First-principles data

Compound & Space group & System & lab value & Theory & Remark & Result \\
\hline
BaTb$_2$O$_4$ & Pnma, orthorhombic & - & - & HSE06 & - & lattice thermal conductivity in its best direction at 300 K by the Boltzmann equation in HSE06 7.82 W/(m K); rise in the lattice thermal conductivity in HSE06 at 300 K with one isotope of each element 0.36 % \\
HgTa2O6 & Pbcn & - & - & HSE06 & - & lattice thermal conductivity in its best direction at 300 K by the Boltzmann equation in HSE06 2.93 W/(m K) \\
scheelite-type CaSeO$_4$ & - & - & - & HSE06 & - & lattice thermal conductivity in its best direction at 300 K by the Boltzmann equation in HSE06 3.64 W/(m K) \\
wurtzite-kesterite Ag$_2$ZnSiS$_4$ & - & temperature: 300 & - & HSE06 & - & lattice thermal conductivity in its best direction at 300 K by the Boltzmann equation in HSE06 0.87 W/(m K); mean lattice thermal conductivity with one isotope of each element at 300 K by the Boltzmann equation in HSE06 0.82 W/(m K); share of the heat-carrying phonons' scattering that is by four-phonon collisions at 300 K by the Boltzmann equation in HSE06 24.0 %; free path beyond which half of the heat is carried at 300 K by the Boltzmann equation in HSE06 47.7 nm; lattice thermal conductivity along a at 300 K by the Boltzmann equation in HSE06 0.85 W/(m K); lattice thermal conductivity along b at 300 K by the Boltzmann equation in HSE06 0.75 W/(m K) \\
defect chalcopyrite ZnGa2Te4 & I-4 & - & - & HSE06 & - & lattice thermal conductivity in its best direction at 300 K by the Boltzmann equation in HSE06 6.01 W/(m K) \\
Nd$_2$GeO$_5$ & P2$_1$/c, monoclinic & temperature: 300 & - & HSE06 & - & lattice thermal conductivity in its best direction at 300 K by the Boltzmann equation in HSE06 1.96 W/(m K); mean lattice thermal conductivity with one isotope of each element at 300 K by the Boltzmann equation in HSE06 1.75 W/(m K); share of the heat-carrying phonons' scattering that is by four-phonon collisions at 300 K by the Boltzmann equation in HSE06 12.8 %; free path beyond which half of the heat is carried at 300 K by the Boltzmann equation in HSE06 9.2 nm; lattice thermal conductivity along a at 300 K by the Boltzmann equation in HSE06 1.56 W/(m K); lattice thermal conductivity along b at 300 K by the Boltzmann equation in HSE06 1.79 W/(m K) \\
La3BiO6 & Cmcm & temperature: 300 & - & HSE06 & - & lattice thermal conductivity in its best direction at 300 K by the Boltzmann equation in HSE06 5.36 W/(m K); mean lattice thermal conductivity with one isotope of each element at 300 K by the Boltzmann equation in HSE06 3.81 W/(m K); share of the heat-carrying phonons' scattering that is by four-phonon collisions at 300 K by the Boltzmann equation in HSE06 4.4 %; free path beyond which half of the heat is carried at 300 K by the Boltzmann equation in HSE06 46.5 nm; lattice thermal conductivity along a at 300 K by the Boltzmann equation in HSE06 3.67 W/(m K); lattice thermal conductivity along b at 300 K by the Boltzmann equation in HSE06 2.39 W/(m K) \\
Cu2ZrSe3 & C2/m & temperature: 300 & - & HSE06 & - & lattice thermal conductivity in its best direction at 300 K by the Boltzmann equation in HSE06 1.37 W/(m K); mean lattice thermal conductivity with one isotope of each element at 300 K by the Boltzmann equation in HSE06 1.08 W/(m K); share of the heat-carrying phonons' scattering that is by four-phonon collisions at 300 K by the Boltzmann equation in HSE06 22.4 %; free path beyond which half of the heat is carried at 300 K by the Boltzmann equation in HSE06 21.2 nm; lattice thermal conductivity along a at 300 K by the Boltzmann equation in HSE06 1.04 W/(m K); lattice thermal conductivity along b at 300 K by the Boltzmann equation in HSE06 1.37 W/(m K) \\
SnGe$_2$Si & I$\bar{4}$2d, tetragonal & - & - & HSE06 & - & lattice thermal conductivity in its best direction at 300 K by the Boltzmann equation in HSE06 31.46 W/(m K) \\
K$_2$HgSiTe$_4$ & I$\bar{4}$2m, tetragonal & temperature: 300 & - & HSE06 & - & lattice thermal conductivity in its best direction at 300 K by the Boltzmann equation in HSE06 0.92 W/(m K); mean lattice thermal conductivity with one isotope of each element at 300 K by the Boltzmann equation in HSE06 0.55 W/(m K); share of the heat-carrying phonons' scattering that is by four-phonon collisions at 300 K by the Boltzmann equation in HSE06 20.5 %; free path beyond which half of the heat is carried at 300 K by the Boltzmann equation in HSE06 8.6 nm; lattice thermal conductivity along a at 300 K by the Boltzmann equation in HSE06 0.34 W/(m K); lattice thermal conductivity along b at 300 K by the Boltzmann equation in HSE06 0.34 W/(m K) \\
inverse spinel MgGa$_2$O$_4$ & Imma, orthorhombic & - & - & HSE06 & - & lattice thermal conductivity in its best direction at 300 K by the Boltzmann equation in HSE06 31.03 W/(m K) \\
CaO$_3$ & Aea2, orthorhombic & temperature: 300 & - & HSE06 & - & lattice thermal conductivity in its best direction at 300 K by the Boltzmann equation in HSE06 3.28 W/(m K); mean lattice thermal conductivity with one isotope of each element at 300 K by the Boltzmann equation in HSE06 3.15 W/(m K); share of the heat-carrying phonons' scattering that is by four-phonon collisions at 300 K by the Boltzmann equation in HSE06 38.3 %; free path beyond which half of the heat is carried at 300 K by the Boltzmann equation in HSE06 10.0 nm; lattice thermal conductivity along a at 300 K by the Boltzmann equation in HSE06 3.07 W/(m K); lattice thermal conductivity along b at 300 K by the Boltzmann equation in HSE06 3.28 W/(m K) \\
PtGeTe & P2$_1$3, cubic & - & - & HSE06 & - & lattice thermal conductivity in its best direction at 300 K by the Boltzmann equation in HSE06 17.99 W/(m K) \\
MgZn$_7$O$_8$ & P3m1, trigonal & - & - & HSE06 & - & lattice thermal conductivity in its best direction at 300 K by the Boltzmann equation in HSE06 37.25 W/(m K) \\
InGa$_2$AlO$_6$ & Cm, monoclinic & temperature: 300 & - & HSE06 & - & lattice thermal conductivity in its best direction at 300 K by the Boltzmann equation in HSE06 15.88 W/(m K); mean lattice thermal conductivity with one isotope of each element at 300 K by the Boltzmann equation in HSE06 11.79 W/(m K); share of the heat-carrying phonons' scattering that is by four-phonon collisions at 300 K by the Boltzmann equation in HSE06 5.0 %; free path beyond which half of the heat is carried at 300 K by the Boltzmann equation in HSE06 49.8 nm; lattice thermal conductivity along a at 300 K by the Boltzmann equation in HSE06 8.41 W/(m K); lattice thermal conductivity along b at 300 K by the Boltzmann equation in HSE06 15.88 W/(m K) \\
LaInS3 & Pnma & temperature: 300 & - & HSE06 & - & lattice thermal conductivity in its best direction at 300 K by the Boltzmann equation in HSE06 2.06 W/(m K); mean lattice thermal conductivity with one isotope of each element at 300 K by the Boltzmann equation in HSE06 1.74 W/(m K); share of the heat-carrying phonons' scattering that is by four-phonon collisions at 300 K by the Boltzmann equation in HSE06 5.0 %; free path beyond which half of the heat is carried at 300 K by the Boltzmann equation in HSE06 16.8 nm; lattice thermal conductivity along a at 300 K by the Boltzmann equation in HSE06 1.53 W/(m K); lattice thermal conductivity along b at 300 K by the Boltzmann equation in HSE06 2.06 W/(m K) \\
chalcopyrite CuGaS$_2$ & - & temperature: 300 & thermal conductivity 9.3 W/(m K) (295 K) & HSE06 & - & lattice thermal conductivity in its best direction at 300 K by the Boltzmann equation in HSE06 10.18 W/(m K); mean lattice thermal conductivity with one isotope of each element at 300 K by the Boltzmann equation in HSE06 9.44 W/(m K); share of the heat-carrying phonons' scattering that is by four-phonon collisions at 300 K by the Boltzmann equation in HSE06 13.7 %; free path beyond which half of the heat is carried at 300 K by the Boltzmann equation in HSE06 189.5 nm; lattice thermal conductivity along a at 300 K by the Boltzmann equation in HSE06 8.99 W/(m K); lattice thermal conductivity along b at 300 K by the Boltzmann equation in HSE06 8.99 W/(m K) \\
GdVO$_4$ & I4$_1$/amd, tetragonal & temperature: 300, grain: 20 & thermal conductivity 8.5 W/(m K) (in the basal plane, 295 K, quasi-one-dimensional flash method), thermal conductivity 11.37 W/(m K) (zircon type, along c) & HSE06 & without scattering by spins & lattice thermal conductivity in its best direction at 300 K by the Boltzmann equation in HSE06 8.89 W/(m K); mean lattice thermal conductivity with one isotope of each element at 300 K by the Boltzmann equation in HSE06 7.73 W/(m K); lattice thermal conductivity along a at 300 K by the Boltzmann equation in HSE06 7.10 W/(m K); lattice thermal conductivity along b at 300 K by the Boltzmann equation in HSE06 7.10 W/(m K); lattice thermal conductivity along c at 300 K by the Boltzmann equation in HSE06 8.89 W/(m K) \\
Ge$_3$As$_2$P & C2/m, monoclinic & temperature: 300 & - & HSE06+D3 & - & lattice thermal conductivity in its best direction at 300 K by the Boltzmann equation in HSE06 28.41 W/(m K); mean lattice thermal conductivity with one isotope of each element at 300 K by the Boltzmann equation in HSE06 16.44 W/(m K); share of the heat-carrying phonons' scattering that is by four-phonon collisions at 300 K by the Boltzmann equation in HSE06 5.1 %; free path beyond which half of the heat is carried at 300 K by the Boltzmann equation in HSE06 79.1 nm; lattice thermal conductivity along a at 300 K by the Boltzmann equation in HSE06 7.16 W/(m K); lattice thermal conductivity along b at 300 K by the Boltzmann equation in HSE06 28.41 W/(m K) \\
MgZnSe$_2$ & Pmn2$_1$, orthorhombic & temperature: 300 & - & HSE06 & - & lattice thermal conductivity in its best direction at 300 K by the Boltzmann equation in HSE06 14.01 W/(m K); mean lattice thermal conductivity with one isotope of each element at 300 K by the Boltzmann equation in HSE06 13.65 W/(m K); share of the heat-carrying phonons' scattering that is by four-phonon collisions at 300 K by the Boltzmann equation in HSE06 14.0 %; free path beyond which half of the heat is carried at 300 K by the Boltzmann equation in HSE06 103.8 nm; lattice thermal conductivity along a at 300 K by the Boltzmann equation in HSE06 14.01 W/(m K); lattice thermal conductivity along b at 300 K by the Boltzmann equation in HSE06 12.40 W/(m K) \\
SrGeTeO6 & P312 & temperature: 300 & - & HSE06 & - & lattice thermal conductivity in its best direction at 300 K by the Boltzmann equation in HSE06 12.48 W/(m K); mean lattice thermal conductivity with one isotope of each element at 300 K by the Boltzmann equation in HSE06 10.34 W/(m K); share of the heat-carrying phonons' scattering that is by four-phonon collisions at 300 K by the Boltzmann equation in HSE06 4.9 %; free path beyond which half of the heat is carried at 300 K by the Boltzmann equation in HSE06 36.7 nm; lattice thermal conductivity along a at 300 K by the Boltzmann equation in HSE06 12.48 W/(m K); lattice thermal conductivity along b at 300 K by the Boltzmann equation in HSE06 12.48 W/(m K) \\
ZnIn$_2$SnP$_4$ & I$\bar{4}$2m, tetragonal & temperature: 300 & - & HSE06 & - & lattice thermal conductivity in its best direction at 300 K by the Boltzmann equation in HSE06 39.72 W/(m K); mean lattice thermal conductivity with one isotope of each element at 300 K by the Boltzmann equation in HSE06 41.96 W/(m K); share of the heat-carrying phonons' scattering that is by four-phonon collisions at 300 K by the Boltzmann equation in HSE06 17.4 %; free path beyond which half of the heat is carried at 300 K by the Boltzmann equation in HSE06 446.4 nm; lattice thermal conductivity along a at 300 K by the Boltzmann equation in HSE06 39.44 W/(m K); lattice thermal conductivity along b at 300 K by the Boltzmann equation in HSE06 39.44 W/(m K) \\
wolframite-type ScNbO4 & P2/c & temperature: 300 & - & HSE06 & - & lattice thermal conductivity in its best direction at 300 K by the Boltzmann equation in HSE06 10.81 W/(m K); mean lattice thermal conductivity with one isotope of each element at 300 K by the Boltzmann equation in HSE06 8.51 W/(m K); share of the heat-carrying phonons' scattering that is by four-phonon collisions at 300 K by the Boltzmann equation in HSE06 4.0 %; free path beyond which half of the heat is carried at 300 K by the Boltzmann equation in HSE06 24.1 nm; lattice thermal conductivity along a at 300 K by the Boltzmann equation in HSE06 8.80 W/(m K); lattice thermal conductivity along b at 300 K by the Boltzmann equation in HSE06 5.90 W/(m K) \\
Sn2Te3 & Pnma & temperature: 300 & - & HSE06+D3 & without scattering by electrons & lattice thermal conductivity in its best direction at 300 K by the Boltzmann equation in HSE06 1.67 W/(m K); mean lattice thermal conductivity with one isotope of each element at 300 K by the Boltzmann equation in HSE06 0.84 W/(m K); lattice thermal conductivity along a at 300 K by the Boltzmann equation in HSE06 0.47 W/(m K); lattice thermal conductivity along b at 300 K by the Boltzmann equation in HSE06 1.67 W/(m K); lattice thermal conductivity along c at 300 K by the Boltzmann equation in HSE06 0.36 W/(m K) \\
Be$_2$Si$_2$AsP$_3$ & C2, monoclinic & - & - & HSE06 & - & lattice thermal conductivity in its best direction at 300 K by the Boltzmann equation in HSE06 94.17 W/(m K) \\
double perovskite Sr$_2$ScSbO$_6$ & P2$_1$/c, monoclinic & - & - & HSE06 & - & lattice thermal conductivity in its best direction at 300 K by the Boltzmann equation in HSE06 3.83 W/(m K) \\
Mg$_2$GaPN$_4$ & Pmn2$_1$, orthorhombic & - & - & HSE06 & - & lattice thermal conductivity in its best direction at 300 K by the Boltzmann equation in HSE06 50.54 W/(m K) \\
β-NaFeO2-type MgSnN$_2$ & - & - & - & HSE06 & - & lattice thermal conductivity in its best direction at 300 K by the Boltzmann equation in HSE06 47.57 W/(m K); rise in the lattice thermal conductivity in HSE06 at 300 K with one isotope of each element 10.0 % \\
Al$_2$SiTe & I$\bar{4}$2d, tetragonal & - & - & HSE06 & - & lattice thermal conductivity in its best direction at 300 K by the Boltzmann equation in HSE06 16.50 W/(m K) \\
ZnAlON & Pmc2$_1$, orthorhombic & - & - & HSE06 & - & lattice thermal conductivity in its best direction at 300 K by the Boltzmann equation in HSE06 30.04 W/(m K) \\
TbGaO$_3$ & Pnma, orthorhombic & - & - & HSE06 & - & lattice thermal conductivity in its best direction at 300 K by the Boltzmann equation in HSE06 7.01 W/(m K) \\
SrBiO$_3$ & P2$_1$/c, monoclinic & - & - & HSE06 & - & lattice thermal conductivity in its best direction at 300 K by the Boltzmann equation in HSE06 1.83 W/(m K) \\